Calculated properties

formula; symmetry; system; method; remark; result; experiment
LiSbO2; No. 166; -; PBE; -; electron band mass 0.38 m_0; -
Ta2Cl; No. 12; -; PET-MAD-S 1.6 (machine-learned potential); without LO-TO splitting; highest phonon wavenumber at q = 0 (without LO–TO splitting) 244 cm^-1; -
wurtzite CdS; No. 186; uniaxial strain ε = -1.2% along [0001]; PBEsol; -; "a-axis length 4.141 Å; c-axis lattice parameter 6.631 Å; mass density 4.872 g/cc; avg. NN distance r_NN 2.519 Å; shortest S nearest-neighbour distance 2.519 Å; d_max from S to its first coordination shell 2.522 Å"; "unstrained CdS (P63mc): density 4.82 g/cm³ (300 K); unstrained CdS (wurtzite, P63mc): a = 4.13, c = 6.74 Å (300 K)"
FeCrB4; No. 187; uniaxial strain ε = +2% along [1-100]; LDA; -; calculated band-gap energy 0.00 eV; -
PtNi3GeSi3; Pm; -; LDA; doubtful: it includes the strain energy of another functional's geometry; E_form -0.56 eV per atom; -
CuRhCs4C4; No. 164; +4.5% (11-20) biaxial strain, out-of-plane dimension fixed; vdW-DF; -; calculated minimum direct band gap 0.874 eV; -
Co2Zr2PSb; No. 160; -; GW (G0W0 from PBE); -; calculated minimum direct band gap 1.358 eV; -
Ca2TiVO6; P4/mmm; at 6 GPa; PBEsol; -; volumetric strain -2.866 %; -
HfTi3O8; Immm; +1.5% uniaxial strain along [010], other dimensions held; PBE; -; "avg. NN distance r_NN 1.977 Å; shortest O nearest-neighbour distance 1.961 Å; d_max from O to its first coordination shell 2.087 Å"; -
Hf2Na2O5; No. 123; -; PBE; -; "a-axis length 3.996 Å; c-axis lattice parameter 8.126 Å; mass density 6.179 g/cc; avg. NN distance r_NN 2.174 Å"; -
ScRbPBr; No. 160; -; PBE; -; E_form -1.26 eV per atom; -
Al3In4ScN8; No. 6; -; PET-OMAD-S+D3(BJ) (machine-learned potential); -; minimum optical phonon frequency ω_min at the Γ point (imaginary modes negative) 65.44 cm^-1; -
Sn2HgCdS4; No. 156; -; HSE06; -; calculated band-gap energy 0.00 eV; -
Ru3LaSi2; No. 191; initial space group P6/mmm; SevenNet-0 (machine-learned potential); -; E_form -0.68 eV per atom; -
bcc Sb; -; -; r2SCAN; -; electronic density of states near the Fermi level (within about 0.2 eV) 0.592 states/eV per atom; -
NiCoFe; No. 44; -; LDA; -; d_max from Co to its first coordination shell 2.444 Å; -
SnTiPb2O6; No. 99; -; PBEsol; without LO-TO splitting; highest phonon wavenumber at q = 0 (without LO–TO splitting) 730 cm^-1; -
Li2BiAsF12; P-1; +1% uniaxial strain along [001], other dimensions held; PBE; -; electron band mass 2.01 m_0; -
rock-salt ScSb; No. 225; uniaxial strain ε = +1% along [001]; LDA; -; calculated band-gap energy 0.00 eV; -
cubic perovskite TiPbO3; -; -; PBEsol; -; harmonic mean of the directional hole effective masses 0.416 m_0; -
In2LaBO6; No. 155; -; PBE; -; volume 13.2 Å³/atom; -
Sn6Ge2SSe5Te2; No. 6; -; PW91; -; electron band mass 0.35 m_0; -
TaSi5C5Sn; No. 143; uniaxial strain ε = -1.5% along [11-20]; PBE; -; volume 12.4 Å³/atom; -
NiCoO2; No. 166; (11-20) plane strained biaxially by +2.4%; PBE; -; volume 9.5 Å³/atom; -
Hf2BiKO6; No. 38; -; r2SCAN; -; electron band mass 1.14 m_0; -
Ga2In2P3As; No. 160; uniaxial strain ε = +3% along [0001]; PET-OMat-S (machine-learned potential); -; volume 24.8 Å³/atom; -
PdTeSe; P21/c; +1.6% uniaxial strain along [001]; SevenNet-0 (machine-learned potential); doubtful: this method may have relaxed the cell to another structure than the given one; volume 22.8 Å³/atom; -
MoTa2Si6; No. 21; -; MACE-MPA-0 (machine-learned potential); without LO-TO splitting; highest phonon wavenumber at q = 0 (without LO–TO splitting) 402 cm^-1; -
MgO; No. 216; lattice fixed to that of ZnO; PET-MAD-S 1.6 (machine-learned potential); without LO-TO splitting; highest phonon wavenumber at q = 0 (without LO–TO splitting) 520 cm^-1; unstrained MgO (rocksalt, Fm-3m): highest zone-centre phonon 396 cm⁻¹ (single crystal, 300 K, infrared spectroscopic ellipsometry)
Ag2CuAl; Cm; Cm order with 100% unlike pairs; PBEsol+D3; -; electronic density of states near the Fermi level (within about 0.4 eV) 0.272 states/eV per atom; -
ZnCaF4; No. 65; -; r2SCAN; -; calculated minimum direct band gap 5.718 eV; -
InScO2Se; No. 10; 20 GPa; PET-OMAD-S (machine-learned potential); -; volume 14.1 Å³/atom; -